DFT results

With PBEsol, we obtain for YScAlN3 (Imm2) (+1.2% uniaxial strain along [001]) a longest distance from Y to its first shell of neighbours of 2.378 Å and a mean transverse strain of -0.258 %.

With LDA, we obtain for ZrTiN2 (P3m1) (+0.5% biaxial strain in the (0001) plane) a lattice constant a of 3.102 Å, a lattice constant c of 15.03 Å, a density of 6.649 g/cm³, a mean distance to the nearest neighbour of 2.168 Å, a shortest distance from Zr to its first shell of neighbours of 2.234 Å and a longest distance from Zr to its first shell of neighbours of 2.243 Å.

Calculations on rocksalt PbSe (under 1 GPa) with vdW-DF2 yield a volume of 32.6 Å³ per atom. In experiments on PbSe (Fm-3m) at ambient pressure, the volume is 28.67 Å³/atom (298 K, diffraction).

With r2SCAN, we obtain for ordered AgCl₀.₅Br₀.₅ (Amm2) (remark: doubtful: it includes the strain energy of another functional's geometry) a formation energy of -0.53 eV per atom.

With r2SCAN, we obtain for Ca₂Sc₂CAs₂ (P6̄m2) ([0001] axis strained uniaxially by +2.4%) a lowest optical phonon at the zone centre (negative if imaginary) of 75.03 cm⁻¹.

Calculations on ordered NiGe₀.₁₂₅Si₀.₈₇₅ (Cm) (biaxially strained by -0.5% in the (001) plane) with PBEsol yield a volume of 11.9 Å³ per atom.

Calculations on β-NaS (+3% biaxial strain in (0001), no Poisson relaxation) with r2SCAN yield a mean distance to the nearest neighbour of 2.545 Å, a shortest distance from S to its first shell of neighbours of 2.153 Å and a longest distance from S to its first shell of neighbours of 2.153 Å.

Calculations on Rb₂SrSnBr₆ (P2₁/c) with SevenNet-0 (machine-learned potential) yield a shear modulus (Hill average) of 6.03 GPa and a Young's modulus (Hill average) of 15.96 GPa.